Comparing methods with experiment: volume

TcBr4 (Pbca): lab: 28.38 Å³/atom (157 K, diffraction) | calculated: r²SCAN+rVV10 28.72 Å³/atom
C18H4Cl4N4S4 (P-1): lab: 13.47 Å³/atom (93 K, diffraction) | calculated: r²SCAN+D3(BJ) 13.5 Å³/atom; rVV10 13.39 Å³/atom; PET-MAD-S 1.6+D3(BJ) (machine-learned potential) 13.55 Å³/atom; r²SCAN+rVV10 13.31 Å³/atom; HSE06+D3 14.22 Å³/atom
NaUO4 (R-3m): lab: 13.28 Å³/atom (diffraction) | calculated: SevenNet-l3i5 (machine-learned potential) 13.93 Å³/atom; OFR2 13.13 Å³/atom; HSE06 13.39 Å³/atom; LDA 12.63 Å³/atom; PBEsol 13.29 Å³/atom
AgFe(SeO3)2 (Pna21): lab: 13.95 Å³/atom (diffraction) | calculated: r²SCAN+U 14.13 Å³/atom
Na2Ca3Ta2O9 (R32): lab: 13.77 Å³/atom (293 K, diffraction) | calculated: PBE 14.4 Å³/atom; r2SCAN 14 Å³/atom
BaAuSb (P63/mmc): lab: 30.26 Å³/atom (293 K, diffraction); 30.23 Å³/atom (diffraction) | calculated: LDA 29.23 Å³/atom; r2SCAN 31.33 Å³/atom; PBE 31.83 Å³/atom; HSE06 31.17 Å³/atom; PBEsol 30.01 Å³/atom
CsAgAlF6 (Pnma): lab: 15.37 Å³/atom (diffraction) | calculated: r2SCAN 15.27 Å³/atom
C4H6AuF6N2P (Pa-3): lab: 11.80 Å³/atom (90 K, diffraction) | calculated: SevenNet-l3i5+D3(BJ) (machine-learned potential) 11.93 Å³/atom; r²SCAN+D3(BJ) 11.25 Å³/atom; rVV10 11.43 Å³/atom